DFT results

Task: estimate the DFT (PBEsol) result for InGaN2 in R3m.
Answer: calculated band gap 0.2 eV
Measurements on In0.5Ga0.5N (alloy, wurtzite, P63mc) find a band gap of 1.75 eV (film, 295 K, optical absorption).

Task: estimate the PET-OMAD-S (machine-learned potential) result for GaAlP$_{2}$ in P3m1.
Answer: volume 20 Å³ per atom

Task: estimate the PET-MAD-S 1.6 (machine-learned potential) result for stishovite (silicon(IV) oxide) in P4$_{2}$/mnm (at a pressure of 2.5 GPa).
Answer: volume 8 Å³ per atom
Experimentally, SiO2 (P42/mnm) at ambient pressure has a volume of 7.77 Å³/atom (300 K, diffraction).

Q: What does DFT (PBEsol) give for CoAuAl$_{2}$ in Fm-3m (keeping the CoCuAl$_{2}$ lattice)?
A: The net magnetic moment is 0.0 μB per atom.